tetragonal PtCuO4 (platinum copper oxide) (I41md) | SCAN+rVV10 | calculated band gap: 0.00 eV
orthorhombic HfTi2Fe3Co3Ga3 (Imm2) | HISS | calculated band gap: 1.45 eV
cubic Ta-W-Co compound TaW2Co (Fm-3m) | BEEF-vdW (remark: not the ground state) | calculated band gap: 0.00 eV
rhombohedral BC2V6 (R-3), ε_biax = +1% in the (0001) plane | DFT-PBEsol | calculated band gap: 0.00 eV
monoclinic C12H6Se6 (C2/c) | B3LYP | calculated band gap: 2.08 eV
tetragonal Ba2SeH2 (I4/mmm), +1.6% axial strain in the [100] direction | DFT-HSE06 | calculated band gap: 2.94 eV
tetragonal Rb2CaF2I2 (I4/mmm) | DD-r2SCANH | calculated band gap: 6.77 eV
cubic V6NiGe (vanadium nickel germanide) (Pm-3) | DFT (LDA) | calculated band gap: 0.00 eV
tetragonal Cs2MoBr5I (I4mm), fixed Rb2MoBr5I cell | mBEEF (remark: doubtful: the gap is so narrow that the bands may be crossed or inverted) | calculated band gap: 0.14 eV
Mg3La4Ag (P4/mmm) | HSEsol | calculated band gap: 0.00 eV
cubic Zr-Ir-Cu-Al compound ZrIrCuAl (F-43m) | DFT-HSE06 | calculated band gap: 0.00 eV
anti-Ruddlesden–Popper Ca4As2O (I4/mmm), +1.5% biaxial strain in the (100) plane, other dimensions held | DFT-HSE06 | calculated band gap: 1.99 eV
tetragonal CsBe4Sb3 (cesium beryllium antimonide) (P4/mmm) | DFT-HSE06 (remark: doubtful) | calculated band gap: 0.23 eV
orthorhombic TaSi2 (tantalum silicide) (Cmcm), fixed ZrSi2 cell | DFT-HSE06 | calculated band gap: 0.00 eV; vs experimental value: unstrained TaSi2 (P6422): band gap = 0 eV (a metal, no gap)
Rb2TaBr6 (Fm-3m), on the lattice of Cs2TaBr6 | DFT-HSE06 | calculated band gap: 0.00 eV
PdPt2NiGe2 (P3m1), at 4.5 GPa | DFT-HSE06 | calculated band gap: 0.00 eV
B-Ta2O5, +2.25% axial strain in the [100] direction | CAM-B3LYP | calculated band gap: 7.65 eV; vs experimental value: unstrained Ta2O5 (phase not stated): band gap = 3.9 eV
C49 HfGe2 | DFT-r2SCAN | calculated band gap: 0.00 eV; vs experimental value: band gap = 0 eV (a metal, no gap)
hexagonal CsMnBr3 (cesium manganese bromide) (P63/mmc), ε_biax = +1% in the (0001) plane | DFT-HSE06 (remark: not the ground state) | calculated band gap: 3.56 eV
trigonal Hg3Zn3S4Se2 (P3m1) | DFT-HSE06 | calculated band gap: 0.73 eV
trigonal In2Al4As3P3 (P3m1), ε_biax = +1.5% in the (0001) plane | revPBE0 | calculated band gap: 2.35 eV
Pb4SnS4Te (I4mm), -0.5% uniaxial strain along [100] | MS0 | calculated band gap: 0.63 eV
rhombohedral HgInPSe (R3m) | DFT-HSE06 | calculated band gap: 0.62 eV
tetragonal AgAuCdSiSe4 (I-4) | PBE0 | calculated band gap: 1.60 eV